Computed values

PET-OMAD-S (machine-learned potential) run on Se3Te (space group Im-3m) finished: shear modulus (Hill average) = 20.08 GPa, Young's modulus (Hill average) = 55.21 GPa
DFT-PBE run on NS2Sc3 (space group Immm) finished: density of states within about 0.4 eV of the Fermi level = 0.425 states/eV per atom, Drude plasma energy (mean over directions) = 4.656 eV, resistivity times mean free path, ρλ (mean over directions) = 12.94 10⁻¹⁶ Ω m², energy of mixing from ScS and ScN in the Fm-3m structure = 75.67 meV/atom
DFT-PBE run on Cd2MgO6Zn3 (space group C222), neutral missing zinc atom (site 2 of 2), 24-atom simulation cell finished: net spin moment of the cell = 2 μB, largest spin moment on one atom = 0.371 μB
DFT-PBEsol run on ScInN2 (space group P4/mmm) finished: highest zone-centre vibration of the computed cell = 512.6 cm⁻¹
r2SCAN+SOC run on Si4TaTi (space group C2), antimony replacing silicon (site 1 of 4), 1/20 substitution (remark: doubtful: it includes the strain energy of another functional's geometry) finished: substitution energy = 2.3 eV
r2SCAN+D3(BJ) run on Cl2Se16Sn9 (space group C2/m), close dopant pair finished: shortest distance between the two Cl atoms = 3.779 Å
r2SCAN+rVV10 run on HfS2Se2Ti (space group Pm), 2D sheet, layer count 1 finished: calculated smallest direct gap = 0.216 eV
DFT-r2SCAN run on rutile zinc difluoride (space group P42/mnm), (001) surface, 4.7 Å slab finished: ionization energy = 8.0 eV
DFT-PBE run on SnSiO4 (space group I-4), (100) surface, 13.1 Å film finished: calculated smallest direct gap = 2.522 eV
DFT-PBEsol run on LaO6Y3 (space group Cm), (010) surface, 5.5 Å slab finished: mean distance to the nearest neighbour = 2.171 Å, distance between the film's outermost nuclei = 4.311 Å, shortest distance between two atoms = 2.066 Å
DFT-PBE run on ZnWO4 (space group P2/c), (001) surface, 10.0 Å film finished: calculated smallest direct gap = 3.428 eV
DFT-PBEsol run on CaMg3Te8 (space group R-3) finished: hole mass (harmonic mean over directions) = 0.485 m_e, energy of mixing from MgTe2 and CaTe2 in the Pa-3 structure = 6.873 meV/atom
BLYP run on N3Ti2V (space group I4/mmm) (remark: doubtful: it includes the strain energy of another functional's geometry) finished: energy of formation = -1.4 eV/atom
rVV10 run on C16 NiZr2 (space group I4/mcm), (101) surface, 10.0 Å slab finished: work function = 3.8 eV
PBE0@PBE run on 2H-silicon carbide, (10-10) surface, slab thickness 8.0 Å, H-passivated finished: calculated smallest direct gap = 4.908 eV; vs experimental value: bulk SiC (cubic, F-43m): smallest direct gap = 6.0 eV (300 K)
DFT-PBE run on As2CaCd2 (space group P-3m1), neutral antisite cadmium on the arsenic sublattice, 30-atom simulation cell (remark: doubtful: the moment doesn't fit the electron count, so bands are partly filled on this k-mesh) finished: calculated gap between filled and empty levels = 0.000 eV
DFT-PBE run on AlNTi2 (space group P63/mmc), oxygen replacing nitrogen, 1/8 substitution finished: density of states within about 0.4 eV of the Fermi level = 0.446 states/eV per atom
RPBE run on MoTaZr (space group Cmmm), (010) surface, 20.8 Å slab finished: density of states within about 0.2 eV of the Fermi level = 1.277 states/eV per atom
DFT-PBEsol run on Ge5Si7 (space group P1), aluminum replacing germanium (site 5 of 5), 1/10 substitution finished: lattice constant a = 3.917 Å, lattice constant b = 6.785 Å, lattice constant c = 10.41 Å, mean distance from the doped site to its 4 nearest neighbours = 2.427 Å, change in volume per atom = 0.627 %
DFT-PBEsol run on Ag2CuSn (space group P21/m) finished: density of states within about 0.2 eV of the Fermi level = 0.249 states/eV per atom
rSCAN run on AuIn4 (space group C2/m), (100) surface, 9.1 Å slab finished: density of states within about 0.2 eV of the Fermi level = 0.294 states/eV per atom
DFT-PBEsol run on Al2As3Ga (space group Imm2), (010) surface, 12.1 Å slab finished: surface energy = 0.8 J/m2
DFT-PBEsol run on As2BaCr2 (space group I4/mmm) (remark: not the ground state) finished: density of states within about 0.2 eV of the Fermi level = 0.784 states/eV per atom, spin polarisation near the Fermi level = -15.47 %, largest spin moment on one atom = 2.000 μB; vs experimental value: ordered moment = 1.88 μB (for Cr, at 2 K, by neutron diffraction, on a powder)
DFT-r2SCAN run on AlGaIn2P4 (space group R3m) finished: calculated widest gap near the Fermi level = 1.209 eV, calculated gap between filled and empty levels = 1.209 eV; vs experimental value: Al0.25Ga0.25In0.5P (alloy, F-43m): band gap = 2.25 eV (disordered alloy, at direct-indirect crossover composition)
DFT-PBE run on WN (tungsten mononitride) (space group P63mc), (10-10) surface, 5.1 Å slab finished: surface energy = 1.0 J/m2
DFT-PBE run on GePdPtSi (space group P21/m), antimony replacing germanium, 1/8 substitution (remark: doubtful: it includes the strain energy of another functional's geometry) finished: substitution energy = 0.8 eV
HSE06@PBE run on zinc-blende magnesia, (110) surface, 9.8 Å slab finished: electron affinity = 2.5 eV; vs experimental value: MgO (Fm-3m): electron affinity = 1.2 eV
DFT (LDA) run on N3Nb2Ta (space group P-6m2), tungsten replacing niobium, 1/8 substitution (remark: doubtful: the average over energy may be far from the value at the Fermi level itself, and can even change the other way) finished: density of states within about 0.4 eV of the Fermi level = 0.099 states/eV per atom
PBE+D3 run on zinc-blende germanium carbide (space group F-43m), boron replacing carbon, 1/16 substitution (remark: doubtful: it includes the strain energy of another functional's geometry) finished: substitution energy = 0.7 eV
DFT-PBE run on La2AuZn (space group P4/mmm) finished: energy of formation = -0.6 eV/atom
DFT-PBE run on ZnO (zinc(II) oxide), (10-10) surface, 5.7 Å slab finished: ionization energy = 5.8 eV; vs experimental value: ionisation energy = 7.82 eV ((10-10) face)
r2SCAN+D3(BJ) run on Ti (titanium) (space group Cmmm), substitutional hafnium atom (14-fold site), biaxial ε∥ = +3% on (10-10), 4.17% Hf finished: density of states within about 0.4 eV of the Fermi level = 1.006 states/eV per atom